Computed values

Within TPSS, ordered W0.5Mo0.5 (Cmmm, no. 65) is found to have a calculated Eg of 0.00 eV.
intermetallic Sr2RhAg (P4/mmm, no. 123) was studied in HISS, where its calculated Eg equals 0.00 eV.
LuAu2In (Fm-3m) was studied in LDA, where its calculated Eg equals 0.00 eV.
AcAg2BSe3S (P1) was studied in DD-PBE0, where its calculated Eg equals 1.00 eV.
Within HSE06, MgV2O6 (magnesium vanadium oxide) (C2/m, no. 12) is found to have a calculated Eg of 4.27 eV.
SnZnS2 (tin zinc sulfide) (P6_3mc, no. 186) was studied in LDA, where its calculated Eg equals 0.33 eV.
Within vdW-DF-cx, VNi5 (P-62m) is found to have a calculated Eg of 0.00 eV.
MoCuO4-III (-3% (010) biaxial strain) was studied in HSE06 (remark: not the ground state), where its calculated Eg equals 2.77 eV.
Within HSE06, intermetallic Mo3Al2 (P4/mbm, no. 127) is found to have a calculated Eg of 0.00 eV.
W2NbSb (tungsten niobium antimonide) (P4_2/mmc, no. 131) (in the unit cell of Ta2NbSb) was studied in HSE03+SOC, where its calculated Eg equals 0.00 eV.
Within AM05, GaBNP (P3m1, no. 156) is found to have a calculated Eg of 0.00 eV.
Within LDA, K5AuAs2 (potassium gold arsenide) (R-3m, no. 166) (in the unit cell of K5AuP2) is found to have a calculated Eg of 0.77 eV.
Within HSE06, Mn (R-3m, no. 166) (at 5 GPa) is found to have a calculated Eg of 0.00 eV. Measurements on Mn (P4132) at ambient pressure find a band gap of 0 eV (a metal, no gap).
Within RS-DDH, SrPbSe2 (R-3m) (on the lattice of BaPbSe2) is found to have a calculated Eg of 2.12 eV.
Within r2SCAN, intermetallic MoNi3 (Pm-3n, no. 223) is found to have a calculated Eg of 0.00 eV.
ordered Mg0.4Cd0.4Hg0.2Te (R3m, no. 160) (at 1.5 GPa) was studied in r2SCAN, where its calculated Eg equals 1.00 eV.
Within r2SCANh, ordered Cs0.5Rb0.5In0.5Ga0.5O2 (I-4, no. 82) is found to have a calculated Eg of 3.73 eV.
Within AM05, intermetallic TiPtAu (P4/nmm, no. 129) is found to have a calculated Eg of 0.00 eV.
C2F6O3 (P-1, no. 2) (at 3 GPa) was studied in LDA, where its calculated Eg equals 4.59 eV.
Within HSE06, Ag3P (silver phosphide) (Pmmn, no. 59) is found to have a calculated Eg of 0.00 eV.
BaPb3O4 (I4mm) was studied in DD-RSH-CAM, where its calculated Eg equals 3.33 eV.
intermetallic ScNiAl (P6_3/mmc, no. 194) was studied in r2SCAN, where its calculated Eg equals 0.00 eV.
Within r2SCAN+rVV10, LaRuGe (lanthanum ruthenium germanide) (P4/nmm, no. 129) is found to have a calculated Eg of 0.00 eV.
Y5InN6 (yttrium indium nitride) (P2/m, no. 10) (+1.6% (010) biaxial strain) was studied in DD-RSH-CAM, where its calculated Eg equals 1.73 eV.
GaAlBN3 (Imm2) was studied in HSE06, where its calculated Eg equals 4.18 eV.
TaAl (P4/nmm) was studied in HSE12s+SOC, where its calculated Eg equals 0.00 eV. In experiments on TaAl (phase not stated), the band gap is 0 eV (metallic, no gap).
BaMgTe2 (barium magnesium telluride) (Pnma, no. 62) was studied in HSE06, where its calculated Eg equals 2.42 eV.
Within optB88-vdW, BaYPt2 (P4/mmm) (on the lattice of CaYPt2) is found to have a calculated Eg of 0.00 eV.
Within HSE06+D3, AlGaSnI6 (aluminum gallium tin iodide) (R3, no. 146) is found to have a calculated Eg of 2.90 eV.
WSCl4 (P-1, no. 2) (at 1 GPa) was studied in HSE06+D3(BJ), where its calculated Eg equals 2.67 eV.
PdAlTe4 (palladium aluminum telluride) (P-1, no. 2) was studied in HSE06, where its calculated Eg equals 0.00 eV.
Within HSE06, stannite ZnCu2GeTe4 ([100] axis strained by +1.5%, remaining dimensions unchanged) is found to have a calculated Eg of 0.48 eV.